Calculated properties

According to revTPSS, FeCo5 (P-3m1) has an E_form of 0.02 eV atom⁻¹.

At the r²SCAN level, Pr3Mo2N6 (Immm) (no spin) shows an atomic volume of 14.3 Å³/atom.

According to TASK, CuKO2 (Cmcm) has a calculated TASK lowest direct band gap minus fundamental band gap of 0.41 eV.

At the r2SCAN+rVV10 level, AlGa2Te3 (C2/m) shows an E_form of -0.43 eV atom⁻¹.

At the G₀W₀@r2SCAN level, Ba2Nb4O18Zr3 (P21/c) shows a G0W0-corrected r2SCAN minimum direct band gap of 5.31 eV and an Eg,dir − Eg (G0W0 on r2SCAN) of 0.06 eV.

At the r²SCAN level, a (001)-oriented surface of GaLa12O48Y11 (Cm) shows a surface formation energy of 0.76 J m⁻².

At the RPBE level, a (111)-oriented surface of Be4MnTi (F-43m) shows a H adsorption energy (RPBE) of -0.82 eV, a N adsorption energy (RPBE) of -2.16 eV and a difference in energy of adsorption (H minus N) at the GGA-RPBE level of 1.339 eV.

At the HSE06 level, HfSSe (P3m1) shows a calculated energy band gap of 1.30 eV.

According to the study of adsorption in HSE06 (starting from r2SCAN's structures), the (11-23) surface of Ag2ZrTeO6 (R-3) has an E_ads of H2O (HSE06) of -0.77 eV, an E_ads of NH3 (HSE06) of -0.93 eV and a HSE06 adsorption energy difference (H2O minus NH3) of 0.16 eV.

In experiments on Ni3Ti (P63/mmc), the volume is 11.67 Å³/atom (diffraction). According to r²SCAN, eta-Ni3Ti has an atomic volume of 11.4 Å³/atom.

According to HSE06 without dispersion (on r2SCAN+D4's structures), F2O6P2Zr (P-3m1) (scheme: MBD-FI, parts: layers) has an exfoliation energy per unit area from dispersion-uncorrected HSE06 of -3.5 meV/Å².

According to r²SCAN, Ge2PPd8 (C2/m) has an E_form of -0.47 eV atom⁻¹.

At the r²SCAN level, InNd2Te (R-3m) shows a calculated density of 6.77 g/cc, a decomposition energy (negative if stable) of 80 meV atom⁻¹ and a DOS at the Fermi level of 0.47 per eV per atom.

According to r²SCAN, a H_i center in AgSr (Pnma) has a binding energy Eb of one inserted H atom of 0.49 eV, a relaxation volume of one H interstitial of 1.1 Å3 and a ΔM_tot of the cell on adding one H atom of 0.00 μB.

At the r²SCAN level, a (001)-oriented surface of MoO6TeZn (P21212) (remark: on (001), next to Mo and O) shows a kinetic barrier to dissociative adsorption of H2 gas with the r2SCAN meta-GGA of 1.56 eV, a r2SCAN final-state (FS) energy of H2 split into neighbouring adsorbates of 1.21 eV and a H2 dissociation TS energy (r2SCAN) of 1.56 eV.

At the r2SCAN, against HSE06's band edges level, a Mg_i center in K2O3Zn2 (P21/c) shows a defect donor level below the conduction band edge of 0.52 eV and a depth of the deepest CTL from the closest band edge of 0.52 eV.